DFT results

monoclinic Sc2Te3 (space group C2/m)
functional: r2SCAN+rVV10
density: 5.23 g/cm³
energy above competing phases: 49 meV/atom
cohesive energy: 4.58 eV/atom
expt.: Sc2Te3 (phase not stated): density 5.29 g/cm³, cohesive energy 4.38 eV per atom (heats of formation)

(201)-oriented monoclinic KNb8O14 surface (space group C2/m)
functional: the study of adsorption in HSE06+D4 (starting from r2SCAN's structures)
adsorption energy of CO by HSE06+D4: -1.39 eV

orthorhombic RhBi (space group Cmcm)
functional: DFT-PBEsol
volume: 19.6 Å³/atom
expt.: RhBi (P63/mmc): volume 20.55 Å³/atom (diffraction)

monoclinic ordered GeSe1.5S0.5 (space group P2)
functional: DFT-r2SCAN
energy of formation: -0.31 eV/atom

(110)-oriented cubic Li10RhIrPd8In12 surface (space group F-43m)
functional: DFT-r2SCAN
adsorption energy of whole CH4 in r2SCAN: -0.14 eV

cubic NaRuO3 (space group Pn-3)
functional: DFT-HSE06
theoretical least direct gap: 1.89 eV

cubic Bi2O3 (space group Ia-3)
functional: DFT-HSE06
theoretical band gap: 2.72 eV
expt.: Bi2O3 (phase not stated): band gap 2.8 eV (n-type electrode)

spinel MgRh2O4
functional: DFT-HSE06
theoretical band gap: 3.10 eV

trigonal GaAlS3 (space group P-3m1), spin polarization neglected
functional: r2SCAN+rVV10
density: 3.21 g/cm³
cohesive energy: 4.22 eV/atom

(132)-oriented orthorhombic Nb3Co3CuInSn2 surface (space group Imm2), spin polarization neglected
functional: DFT-r2SCAN
remark: may be polar
surface energy: 2.04 J/m2

LaEuN3 (space group Cmcm)
functional: DFT-r2SCAN
volume: 15.7 Å³/atom

orthorhombic In2GaAs3 (space group Cmc21)
functional: the study of doping limits (r2SCAN+rVV10, against HSE06's band edges)
p-type doping limit above the valence-band top: -0.83 eV
n-type doping limit below the conduction-band bottom: -0.80 eV

cubic V12ReOs3 (space group Pm-3m)
functional: DFT-PBEsol
density: 10.87 g/cm³
energy above competing phases: -1 meV/atom
states at Fermi level: 0.56 per eV per atom

triclinic Te20O41 (space group P1)
functional: DFT-HSE06
theoretical band gap: 3.69 eV

triclinic SrMn3InAl7Te16 (space group P1)
functional: DFT-HSE06
theoretical band gap: 2.07 eV

YRu2B2 (space group Fddd)
functional: DFT-r2SCAN
volume: 14.3 Å³/atom